DFT results

[DFT-HSE06] tetragonal TlPrTe₄ (space group P4/nbm, No. 125) (remark: 4f levels left out): calculated E_gap = 0.64 eV
[DFT-HSE06] monoclinic Tl₂AsF₅ (space group Cm, No. 8): calculated E_gap = 4.69 eV
[DFT-HSE06] tetragonal Na₂HgSnS₄ (space group I4̄, No. 82): calculated E_gap = 2.57 eV
[DFT-HSE06] hexagonal Tl₄Au₆Se₅ (space group P6̄2c, No. 190): calculated E_gap = 1.64 eV
[DFT-HSE06] monoclinic SrAl₂O₄: calculated E_gap = 5.95 eV [lab value: optical gap 6.5 eV (onset of fundamental absorption in VUV spectra)]
[HSEsol] CaZnSi₂O₆ clinopyroxene: calculated E_gap = 6.19 eV
[DFT-HSE06] tetragonal BaAu₂S₂ (space group I4₁/amd, No. 141): calculated E_gap = 2.56 eV [lab value: optical gap 2.49 eV (at an unstated temperature)]
[DFT-HSE06] rhombohedral Y₄HfN₄ (space group R3̄m, No. 166): calculated E_gap = 0.00 eV
[DFT-r2SCAN] Co8Ni24Si32C (space group Cm), no spin: calculated E_gap = 0.00 eV
[GW (G₀W₀@r2SCAN)] cubic LiBC₄N₄ (space group P4̄3m, No. 215), start: r²SCAN: calculated E_gap = 10.78 eV
[DFT-HSE06] orthorhombic LaB₂O₄F (space group Pbca, No. 61): calculated E_gap = 7.65 eV
[DFT-HSE06] alpha-cristobalite SiO2 (space group P41212): calculated E_gap = 7.51 eV [lab value: SiO2 (quartz, P3121): band gap 9.0 eV (approximate)]
[HSE06+D3] skippenite (Bi₂TeSe₂): calculated E_gap = 1.04 eV [lab value: Bi2TeSe2 (alloy, R-3m): band gap 0.25 eV (ARPES at 10-80 K)]
[DFT-HSE06] pseudocubic Si₃P₄ (space group P4̄3m, No. 215): calculated E_gap = 1.01 eV
[DFT-HSE06] pyrochlore Y₂Hf₂O₇ (space group Fd3̄m, No. 227): calculated E_gap = 4.80 eV
[DFT-HSE06] orthorhombic ZrSnSe₄ (space group Imm2, No. 44): calculated E_gap = 1.20 eV
[DFT-HSE06] Ti4Fe2O (space group Fd-3m): calculated E_gap = 0.00 eV
[r2SCAN+rVV10] LaAlGe2O7 (space group P21/c): calculated E_gap = 4.18 eV
[DFT-r2SCAN] tetragonal DyPdAuSi₂ (space group I4̄m2, No. 119) (remark: 4f levels left out): calculated E_gap = 0.00 eV
[DFT-HSE06] triclinic Ca₁₂V₇MoO₃₂ (space group P1, No. 1): calculated E_gap = 2.13 eV
[r2SCANh] orthorhombic HfZr₂N₄ (space group Pnma, No. 62): calculated E_gap = 0.65 eV
[DFT-HSE06] orthorhombic TiMoN₂ (space group Pmmn, No. 59): calculated E_gap = 0.00 eV
[r2SCAN+rVV10] triclinic AuIn₃₁Sn₁₆S₁₆ (space group P1, No. 1): calculated E_gap = 0.12 eV
[r2SCAN+rVV10] rhombohedral Sb₈S₃ (space group R3̄m, No. 166): calculated E_gap = 0.00 eV
[r2SCANh] tetragonal RbPrTe₄ (space group P4/nbm, No. 125) (remark: 4f levels left out): calculated E_gap = 0.97 eV
[DFT-HSE06] tetragonal CrTaO₄ (space group I4₁md, No. 109): calculated E_gap = 4.03 eV [lab value: CrTaO4 (alloy, P42/mnm): band gap 2.82 eV (UV-vis diffuse reflectance)]
[DFT-r2SCAN] monoclinic Cu₃Mn₃O₈ (space group C2/m, No. 12): calculated E_gap = 0.00 eV
[DFT-r2SCAN] Lu3CoC4 (space group Immm): calculated E_gap = 0.00 eV
[DFT-r2SCAN] orthorhombic Ba₂₄Sr₁₁ZrO₃₆ (space group Pmmm, No. 47): calculated E_gap = 0.00 eV
[DD-r2SCANH with spin-orbit coupling] monoclinic Na₂In₂SiS₆ (space group Cc, No. 9): calculated E_gap = 4.36 eV [lab value: band gap 3.27 eV (monoclinic)]
[DFT-HSE06] double perovskite Ba2YSbO6 (space group Fm-3m): calculated E_gap = 5.69 eV
[evGW0] tetragonal Zn₅Se₄S (space group I4̄m2, No. 119): calculated E_gap = 3.01 eV [lab value: ZnS0.2Se0.8 (P63mc): band gap 2.84 eV (nanostructure, UV-vis absorption edge)]